Simulation summary

Within rigid-ion Morse (force field), ilmenite-type ZnSnO3 (space group R-3, #148) (+0.5% [0001] uniaxial strain) is found to have a volume of 11.3 Å³ per atom.

Within GFN1-xTB (tight binding), hexagonal close-packed Ru (-1.5% [11-20] uniaxial strain) is found to have a volume of 13.9 Å³ per atom. Experimentally, unstrained Ru (P63/mmc) has a volume of 13.55 Å³/atom (diffraction).